{"compound": "SnCaSeO6", "space_group": "P312", "method": "LDA", "reciprocal of the direction-averaged inverse hole effective mass [m_0]": 3.470, "G_VRH [GPa]": 58.66, "VRH Young's modulus [GPa]": 151.2, "elastic modulus C11 [GPa]": 270.6, "elastic modulus C12 [GPa]": 132.0}
{"compound": "TaAu", "space_group": "P21/m", "system": "on the lattice of VAu", "method": "r²SCAN+SOC", "average vF [10⁵ m/s]": 5.473}
{"compound": "orthorhombic tridymite (SiO2)", "space_group": "C222_1", "system": "ε_biax = +1% in the (001) plane", "experimental value": "unstrained SiO2 (phase not stated): band gap = 9.0 eV (300 K)", "method": "HSE06", "theoretical E_gap [eV]": 7.34}
{"compound": "MgCd2ZnO4", "space_group": "R3m", "system": "+3.6% shear strain between [0001] and [11-20]", "method": "r²SCAN", "remark": "without LO-TO splitting", "maximum zone-center phonon frequency (no LO-TO splitting) [cm^-1]": 612}
{"compound": "Ba2NI", "space_group": "R-3m", "method": "r²SCAN0", "theoretical lowest direct band-gap energy E_dir [eV]": 2.833}
{"compound": "Ga3PtLa", "space_group": "I4mm", "method": "PET-OMAD-S (machine-learned potential)", "atomic volume [A^3/atom]": 19.5}
{"compound": "InGaP2", "space_group": "P3m1", "method": "SCAN", "heat of formation [eV atom⁻¹]": -0.35}
{"compound": "Au5Y", "space_group": "P4/mmm", "method": "PET-OMAD-S (machine-learned potential)", "G_VRH [GPa]": 28.75, "VRH Young's modulus [GPa]": 80.30, "elastic modulus C11 [GPa]": 140.3, "elastic modulus C12 [GPa]": 119.4, "elastic modulus C13 [GPa]": 117.7, "elastic modulus C33 [GPa]": 184.8}
{"compound": "Mo2Ta2GeSi", "space_group": "P4mm", "method": "AM05", "heat of formation [eV atom⁻¹]": -0.29}
{"compound": "Sn3SeTeS", "space_group": "C2", "method": "r²SCAN", "average distance between Te and its 6 nearest neighbours [Å]": 3.144, "average distance between S and its 6 nearest neighbours [Å]": 2.995}
{"compound": "CuHf3N4", "space_group": "Pm-3m", "method": "GGA-PBEsol", "ν_VRH": 0.263, "polycrystalline longitudinal sound velocity [km/s]": 6.176, "polycrystalline transverse sound velocity [km/s]": 3.502, "Debye temperature from elastic wave velocities [K]": 520.7}
{"compound": "delafossite InAgO2", "space_group": "R-3m", "system": "ε_biax = +0.8% in the (11-20) plane", "experimental value": "unstrained InAgO2 (3-layer polytype, R-3m): a = 3.277, c = 18.887 Å (powder XRD)", "method": "GGA-PBEsol", "unit cell dimension c [Å]": 18.97, "crystal density [g/cc]": 7.161, "mean NN distance [Å]": 2.101, "shortest center-to-vertex distance in the Ag coordination polyhedron [Å]": 2.074, "largest Ag–ligand distance in the first coordination shell [Å]": 2.074, "lattice strain perpendicular to the (11-20) planes [%]": -0.739}
{"compound": "Y3IrNi2", "space_group": "P4/mmm", "method": "MACE-MPA-0 (machine-learned potential)", "remark": "without LO-TO splitting", "maximum zone-center phonon frequency (no LO-TO splitting) [cm^-1]": 170}
{"compound": "CeNI", "space_group": "P4/nmm", "method": "r²SCAN+D3(BJ)", "remark": "without LO-TO splitting", "maximum zone-center phonon frequency (no LO-TO splitting) [cm^-1]": 546}
{"compound": "Ga2Ru2Ge", "space_group": "P-3m1", "method": "LDA", "heat of formation [eV atom⁻¹]": -0.21}
{"compound": "AlIrMo4Nb2", "space_group": "Pm", "method": "HSE06", "theoretical E_gap [eV]": 0.00}
{"compound": "hexagonal Mn3Ge", "space_group": "P63/mmc", "system": "-2.25% uniaxial strain along [0001]", "method": "HSE06", "atomic volume [A^3/atom]": 16.3}
{"compound": "AlFe2MoN", "space_group": "P4/mmm", "method": "SevenNet-l3i5 (machine-learned potential)", "heat of formation [eV atom⁻¹]": -0.25}
{"compound": "NaBrF2", "space_group": "P6_3/mmc", "system": "at p = 8 GPa", "method": "r²SCAN", "unit cell dimension a [Å]": 3.478, "unit cell dimension c [Å]": 11.59, "crystal density [g/cc]": 3.856, "mean NN distance [Å]": 2.025, "shortest center-to-vertex distance in the F coordination polyhedron [Å]": 1.962, "largest F–ligand distance in the first coordination shell [Å]": 1.962}
{"compound": "SiNH6F", "space_group": "R3m", "method": "r²SCAN+D3(BJ)", "theoretical lowest direct band-gap energy E_dir [eV]": 5.509}
{"compound": "Sn2Ir2Mg", "space_group": "P-3m1", "method": "HSE06", "atomic volume [A^3/atom]": 18.6}
{"compound": "Al4InAs2Sb3", "space_group": "Cm", "system": "+2% strain applied along the [010] axis", "method": "GGA-PBEsol", "atomic volume [A^3/atom]": 27.6}
{"compound": "SbGaO2S", "space_group": "P4mm", "method": "r²SCAN", "theoretical E_gap [eV]": 1.21}
{"compound": "CuCo2Ti3", "space_group": "P4/mmm", "system": "ε_biax = +3% in the (001) plane", "method": "r²SCAN", "remark": "doubtful", "net magnetic moment μ [μB/atom]": 0.16}